ScPdSn (P-62m, hexagonal)
functional: r2SCAN
cell volume per atom: 19.5 A^3/atom

Pd3AuIn (Cmcm)
functional: r2SCAN
cell volume per atom: 16.8 A^3/atom

ordered InAs0.6Sb0.4 (C2/m, monoclinic)
functional: PBEsol
cell volume per atom: 24.5 A^3/atom

PoSbBr (P3m1, trigonal)
functional: rVV10
cell volume per atom: 34.8 A^3/atom

TaCo3 (P63/mmc, hexagonal)
functional: EAM (force field)
cell volume per atom: 12.2 A^3/atom
experimental value: TaCo3 (Pm-3m): volume = 12.36 Å³/atom (diffraction)

ordered Hf0.75Ti0.25ZrO (P3m1, trigonal)
functional: PBEsol
cell volume per atom: 15.0 A^3/atom

FeB-type TiSi (Pnma)
functional: HSE12s+SOC
cell volume per atom: 14.5 A^3/atom

LaNbO4 (Cmc21)
functional: HSE06
cell volume per atom: 13.6 A^3/atom
experimental value: LaNbO4 (C2/c): volume = 13.85 Å³/atom (diffraction)

Ba2CN2BrI (P1, triclinic)
functional: PET-MAD-S 1.6 (machine-learned potential)
cell volume per atom: 29.1 A^3/atom

Ba2SnBi2 (Immm, orthorhombic)
functional: PET-OMat-S (machine-learned potential)
cell volume per atom: 39.2 A^3/atom

Li5AgCu (Imm2, orthorhombic)
functional: r2SCAN
cell volume per atom: 15.8 A^3/atom

Zn2GeSi2O8 (C2/m, monoclinic)
functional: rigid-ion Morse (force field)
remark: doubtful: it relaxed to a cell whose proportions differ from the given one's by over 8%
cell volume per atom: 10.2 A^3/atom

CsFe2Sb2 (I4/mmm, tetragonal)
functional: PBEsol
remark: doubtful: the cells may differ in a second way, such as a distortion that only some of them made, so their differences needn't come from the stated change
cell volume per atom: 24.0 A^3/atom
experimental value: volume = 24.62 Å³/atom (diffraction)

CaRhSi (P4/nmm, tetragonal)
functional: PET-OMAD-S (machine-learned potential)
cell volume per atom: 19.2 A^3/atom

Li2HgSnS3Te (Cm, monoclinic)
functional: r2SCAN
cell volume per atom: 25.2 A^3/atom

Cd3SSe2 (P63mc, hexagonal)
functional: PET-OMAD-S (machine-learned potential)
cell volume per atom: 27.0 A^3/atom

Sr2Pb (Pnma, orthorhombic)
functional: PBEsol
cell volume per atom: 37.6 A^3/atom
experimental value: volume = 38.47 Å³/atom (diffraction)

ordered Hf0.5Zr0.5NbSn (I4mm, tetragonal)
functional: PET-OMat-S (machine-learned potential)
cell volume per atom: 21.3 A^3/atom

Mg3Y2CuAu (Amm2, orthorhombic)
functional: PET-OMat-S (machine-learned potential)
cell volume per atom: 23.4 A^3/atom

RuPdGa2 (P4/mmm, tetragonal)
functional: r2SCAN
cell volume per atom: 13.9 A^3/atom

HfSn4S9Se (Cm, monoclinic)
functional: rVV10
cell volume per atom: 23.9 A^3/atom

RbNa2Ag3P2 (C2/m)
functional: PET-OMat-S (machine-learned potential)
cell volume per atom: 24.6 A^3/atom

PuB2C (R-3m, rhombohedral)
functional: SOGGA
cell volume per atom: 10.7 A^3/atom

TaNb5 (F-43m, cubic)
functional: MACE-MPA-0 (machine-learned potential)
cell volume per atom: 18.9 A^3/atom

Hf2NbIr9 (P-3m1, trigonal)
functional: AM05
cell volume per atom: 14.8 A^3/atom

YbPt3 (Pm-3m, cubic)
functional: HSE12s
cell volume per atom: 17.1 A^3/atom
experimental value: volume = 16.99 Å³/atom (diffraction)

TaNb3Pt4Si4 (Pm)
functional: r2SCAN
cell volume per atom: 15.2 A^3/atom

ordered Ga0.6Al0.4As0.6Sb0.4 (Cm, monoclinic)
functional: r²SCAN+rVV10
cell volume per atom: 24.9 A^3/atom

Sc2ZrNiCu2AlGa2 (Amm2, orthorhombic)
functional: PBEsol
cell volume per atom: 15.7 A^3/atom

Cu2TeCl6 (R-3, rhombohedral)
functional: HSE06+D3
cell volume per atom: 25.3 A^3/atom

VAu (P21/m)
functional: r²SCAN+SOC
cell volume per atom: 15.4 A^3/atom

BaCuO2 (P4/mmm)
functional: HSE06
cell volume per atom: 15.1 A^3/atom